With DFT-PBEsol, we obtain for GeO2 (P63/mmc, No. 194) a calculated direct gap Eg,dir of 2.819 eV. As measured, GeO2 (rutile, P42/mnm) has a band gap of 4.68 eV (10 K, optical absorption). With MS2, we obtain for TaSbO5 (P2/m, No. 10) an effective mass of electrons of 0.29 mₑ. Calculations on MoWO6 (Amm2) (+1.6% biaxial strain in the (001) plane) with DFT-PBE yield a volume per atom of 14.7 A^3/atom. Calculations on Ba2SrHf3O9 (Pmm2) with DFT-r2SCAN (remark: doubtful) yield an effective mass of electrons of 0.49 mₑ. Calculations on ordered W0.5Mo0.5SeTe (P3m1, No. 156) (+1.5% biaxial strain parallel to (0001)) with rVV10 (remark: without LO-TO splitting) yield a highest Γ-point phonon frequency of 311 cm-1. Calculations on ordered GeS0.4Se0.6 (R-3m, No. 166) with PET-OMat-S (machine-learned potential) yield a lowest optical phonon frequency at Γ (imaginary shown as negative) of -118.3 cm-1. Calculations on Co3Au (Pm-3m, No. 221) with EAM (force field) yield a lowest optical phonon frequency at Γ (imaginary shown as negative) of 137.1 cm-1. Calculations on rutile (TiO2) (under uniaxial strain of +1% in the [001] direction) with rSCAN yield a volume per atom of 10.4 A^3/atom. Experimentally, unstrained TiO2 (P42/mnm) has a volume of 10.40 Å³/atom (diffraction). Calculations on TaReS4 (P-3m1, No. 164) (under an applied pressure of 6 GPa) with PBE+D3(BJ) yield a volume per atom of 16.4 A^3/atom. Calculations on tetragonal rutile SnO2 with DFT (LDA) yield a bulk modulus B of 207 GPa. Measurements on SnO2 (P42/mnm) find a bulk modulus of 218 GPa (cassiterite, isothermal). Calculations on ZrGeSi2O8 (C2/m) with rigid-ion Morse (force field) yield a volume per atom of 9.6 A^3/atom. Calculations on B5NP2As2 (R3m, No. 160) with PET-MAD-S 1.6 (machine-learned potential) yield a bulk modulus B of 168 GPa.